InGaAlN$_{3}$ (Cc) / HSE06@PBE / calculated E$_{g}$^dir: 2.871 eV
ordered W$_{0.5}$Mo$_{0.5}$S$_{2}$ (P$\bar{6}$m2), +1.5% biaxial strain in the (0001) plane / PBE+D3(BJ) / calculated E$_{g}$^dir: 1.379 eV; vs experimental value: unstrained W0.5Mo0.5S2 (alloy, P63/mmc): smallest direct gap 1.85 eV (photoluminescence)
cubic lead titanate, started as Pmmm / HSE06 / calculated E$_{g}$^dir: 2.732 eV / energy relative to the Pm$\bar{3}$m phase: 0.00 meV atom⁻¹
Cs3CuO (P63/mmc), -1% uniaxial strain along [1-100] / HSE06 / calculated E$_{g}$^dir: 2.459 eV